Simulation summary

Crystal; Symmetry; System; experiment; Functional; Volume [Å³ per atom]
Rb₂K₂CdBi₂; No. 166; (10-10)-plane biaxial strain: +2%; -; PBEsol; 49.2
VPSe; No. 71; (001)-plane biaxial strain: +0.75%; -; PET-OMat-S (machine-learned potential); 15.4
bismuth bromide; No. 14; -; BiBr3 (C2/m): volume = 36.37 Å³/atom (diffraction); PET-OMat-S+D3(BJ) (machine-learned potential); 35.4
C₂N₂S; No. 64; -; C2N2S (Pbca): volume = 18.88 Å³/atom (diffraction); optPBE-vdW; 20.0